With HSE06, we obtain for BaTeO3 (P21/m, No. 11) (remark: without LO-TO splitting) a maximum zone-center phonon frequency (no LO-TO splitting) of 769 1/cm. When it is measured, the highest zone-centre phonon is 750 cm⁻¹ (infrared absorption).
With r2SCAN, we obtain for dolomite-type BaTi(BO3)2 (R-3, No. 148) (remark: without LO-TO splitting) a maximum zone-center phonon frequency (no LO-TO splitting) of 1233 1/cm.
Calculations on Na2BaSnS4 (I-42d, No. 122) with r2SCAN (remark: without LO-TO splitting) yield a maximum zone-center phonon frequency (no LO-TO splitting) of 363 1/cm.
With r2SCAN+rVV10, we obtain for Ca3Mg2P8 (C2/m) (remark: without LO-TO splitting) a maximum zone-center phonon frequency (no LO-TO splitting) of 478 1/cm.
Calculations on K2Si4O9 (P-3, No. 147) with r2SCAN (remark: without LO-TO splitting) yield a maximum zone-center phonon frequency (no LO-TO splitting) of 1241 1/cm. Measurements on K2Si4O9 (P-1) find a highest zone-centre phonon of 1154 cm⁻¹ (powder, micro-Raman).
With r2SCAN+rVV10, we obtain for RbB2F7 (P2/c) (remark: without LO-TO splitting) a maximum zone-center phonon frequency (no LO-TO splitting) of 1255 1/cm.
Calculations on Cs3V5O14 (P31m) with r2SCAN (remark: without LO-TO splitting) yield a maximum zone-center phonon frequency (no LO-TO splitting) of 1019 1/cm.
Calculations on NaBiF4 (R-3m, No. 166) with r2SCAN (remark: without LO-TO splitting) yield a maximum zone-center phonon frequency (no LO-TO splitting) of 435 1/cm.
With r2SCAN, we obtain for Na2PdS2 (Cmc21) (remark: without LO-TO splitting) a maximum zone-center phonon frequency (no LO-TO splitting) of 330 1/cm.
Calculations on KScO2 (R-3m, No. 166) with HSE06 (remark: without LO-TO splitting) yield a maximum zone-center phonon frequency (no LO-TO splitting) of 537 1/cm.
With r2SCAN, we obtain for Sc5Al3O12 (Ia-3d) (remark: without LO-TO splitting) a maximum zone-center phonon frequency (no LO-TO splitting) of 868 1/cm.
Calculations on KNa2PO4 (P21/m, No. 11) with r2SCAN+rVV10 (remark: without LO-TO splitting) yield a maximum zone-center phonon frequency (no LO-TO splitting) of 1076 1/cm.
Calculations on AgCuSe (Cmcm, No. 63) with HSE06 (remark: without LO-TO splitting) yield a maximum zone-center phonon frequency (no LO-TO splitting) of 220 1/cm.
With r2SCAN, we obtain for K3Y(BO3)2 (Pnnm, No. 58) (remark: without LO-TO splitting) a maximum zone-center phonon frequency (no LO-TO splitting) of 1339 1/cm.
Calculations on Sc16O21 (P-1, No. 2) with r2SCAN (remark: without LO-TO splitting) yield a maximum zone-center phonon frequency (no LO-TO splitting) of 671 1/cm.
With r2SCAN, we obtain for Sr2CaF6 (Immm) (remark: without LO-TO splitting) a maximum zone-center phonon frequency (no LO-TO splitting) of 352 1/cm.